Task: estimate the DFT-PBEsol result for Ga2PAs (Cm) (under uniaxial strain of -1.6% in the [001] direction).
Answer: hole mass (harmonic mean over directions) 0.184 m_e, energy relative to the unstrained cell 1.883 meV/atom and uniaxial stress, positive in tension -1.666 GPa

Task: estimate the DFT (r2SCAN) result for SnTe (P6_3/mmc) (remark: doubtful: it includes the strain energy of another functional's geometry).
Answer: energy relative to the Cmcm structure 123.5 meV/atom

Q: What does DFT-PBE give for ScInN2 (P4/mmm)?
A: The computed smallest direct gap is 0.647 eV.

Q: What does BLYP give for In (Im-3m)?
A: The density of states within about 0.2 eV of the Fermi level is 0.531 states/eV per atom and the mean Fermi velocity is 12.11 10⁵ m/s.

Q: What does PET-OMAD-S+D3(BJ) (machine-learned potential) give for HgZn5Se3Te3 (P3m1)?
A: The volume is 25.2 Å³/atom.

Task: estimate the PET-MAD-S 1.6 (machine-learned potential) result for HfTaW2Mo2 (Imm2).
Answer: formation energy -0.09 eV/atom

Q: What does DFT (r2SCAN) give for AuCu3-type YIn3?
A: The formation energy is -0.54 eV/atom.

Task: estimate the MACE-MPA-0 (machine-learned potential) result for Al2BP3 (P3m1).
Answer: formation energy -0.28 eV/atom

Q: What does revPBE give for CaSrTi2O6 (Fm-3m)?
A: The computed band gap is 1.94 eV.

Q: What does DFT-PBE give for FePd2Pt (Fmmm) (ferromagnetic (001) planes stacked antiferromagnetically)?
A: The density is 13.08 g/cm³ and the mean distance to the nearest neighbour is 2.708 Å.

Task: estimate the DFT-PBEsol result for NaY2CuS4 (Cmcm) (+1.5% uniaxial strain along [001]).
Answer: lattice constant a 3.849 Å, lattice constant b 12.78 Å, lattice constant c 13.67 Å, density 3.877 g/cm³, mean distance to the nearest neighbour 2.534 Å and shortest distance from Y to its first shell of neighbours 2.684 Å

Q: What does DFT-PBEsol give for Mo3Ga (Cmmm)?
A: The density of states within about 0.2 eV of the Fermi level is 0.580 states/eV per atom and the mean Fermi velocity is 5.480 10⁵ m/s.

Task: estimate the PET-OMat-S (machine-learned potential) result for Li4InGe (P-6m2).
Answer: formation energy -0.26 eV/atom

Task: estimate the PBE+D3 result for LuInO3 (C2/m).
Answer: formation energy -2.64 eV/atom

Task: estimate the DFT-PBE result for Al4P3Sb (Amm2) (on the lattice of Al4P3As).
Answer: mean distance to the nearest neighbour 2.373 Å and mean distance from the Sb site to its 4 nearest neighbours 2.541 Å

Q: What does PET-MAD-S 1.6+D3(BJ) (machine-learned potential) give for HgBe3S2Se2 (Pmm2)?
A: The volume is 18.0 Å³/atom.

Task: estimate the SevenNet-0 (machine-learned potential) result for InBi (Fm-3m) (remark: without LO-TO splitting).
Answer: highest zone-center phonon 57 cm-1

Q: What does DFT (LDA) give for Mo2SeTe3 (Pm) (+1% biaxial strain in the (001) plane)?
A: The volume is 23.8 Å³/atom.

Task: estimate the DFT-PBE result for Zr3GeO8 (I-42m) (under uniaxial strain of -2% in the [110] direction).
Answer: lattice constant a 5.017 Å, lattice constant c 10.62 Å, density 5.899 g/cm³, mean distance to the nearest neighbour 1.952 Å, shortest distance from O to its first shell of neighbours 1.786 Å and longest distance from O to its first shell of neighbours 2.204 Å
As measured, unstrained Zr3GeO8 (I-42m) has a = 5.005, c = 10.55 Å (neutron diffraction).

Q: What does DFT-PBEsol give for α-Zn3P2 (P42/nmc) (+2% biaxial strain in the (100) plane) (remark: doubtful: the gap is so narrow that the bands may be crossed or inverted)?
A: The computed smallest direct gap is 0.105 eV.
Measurements on unstrained Zn3P2 (P42/nmc) find a band gap of 1.5 eV (300 K, direct).

Q: What does PBE+D3(BJ) give for WZrSSe3 (P3m1)?
A: The volume is 21.2 Å³/atom.

Task: estimate the DFT-PBE result for Rb (Im-3m).
Answer: lattice constant a 5.670 Å, density 1.557 g/cm³ and mean distance to the nearest neighbour 4.911 Å
Experiment gives it a = 5.63 Å (bcc) and a density of 1532 kg/m³ (bcc, 293 K).

Task: estimate the MACE-MPA-0 (machine-learned potential) result for PdAu4 (C2/m) (-1.5% (010) biaxial strain).
Answer: energy relative to the unstrained cell 3.399 meV/atom and mean in-plane stress, positive in tension -2.013 GPa

Q: What does PET-OMat-S (machine-learned potential) give for GeSnPCl (R3m) (remark: doubtful: it relaxed to a cell whose proportions differ from the given one's by over 8%)?
A: The bulk modulus is 19 GPa.

Task: estimate the DFT-PBEsol result for In2GaP3 (Imm2) (-2.4% uniaxial strain along [001]).
Answer: lowest optical phonon at the zone centre (negative if imaginary) 66.03 cm⁻¹

Q: What does PET-MAD-S 1.6 (machine-learned potential) give for cubic perovskite RbMgF3 (Pm-3m)?
A: The shear modulus (Hill average) is 50.08 GPa, the Young's modulus (Hill average) is 121.9 GPa, the elastic constant C11 is 131.6 GPa, the elastic constant C12 is 41.80 GPa, the elastic constant C44 is 53.85 GPa and the Poisson's ratio (Hill average) is 0.217.

Task: estimate the DFT-PBE result for Ge2N2O (Cmc21).
Answer: hole mass (harmonic mean over directions) 1.516 m_e

Task: estimate the PET-OMat-S (machine-learned potential) result for InY4AlN6 (P3m1).
Answer: elastic constant C44 48.65 GPa, Poisson's ratio (Hill average) 0.359, longitudinal speed of sound in a polycrystal 5.904 km/s, transverse speed of sound in a polycrystal 2.766 km/s and elastic Debye temperature 363.1 K

Q: What does rSCAN give for LaLuAl2O6 (R32)?
A: The computed band gap is 5.38 eV.

Task: estimate the DFT-PBEsol result for Ni3Ag2Cu3Al4 (P3m1).
Answer: density 7.392 g/cm³, mean distance to the nearest neighbour 2.449 Å, lattice constant a 4.120 Å, lattice constant c 10.55 Å and mean distance from the Al site to its first shell of neighbours 2.719 Å

Task: estimate the DFT-PBEsol result for TiTaVSi6 (P2) (under uniaxial strain of +3% in the [010] direction).
Answer: volume 13.9 Å³/atom

Task: estimate the DFT-PBE result for HfSe2 (P2_1/c) ((100) in-plane biaxial strain of +2%, no out-of-plane cell relaxation) (remark: doubtful).
Answer: mean electronic relative permittivity 12.91 and long-wavelength refractive index (mean over directions) 3.593
Experiment gives unstrained HfSe2 (P-3m1) an electronic permittivity of 7.25 (in the basal plane, FTIR micro-reflectance) and a refractive index of 2.84.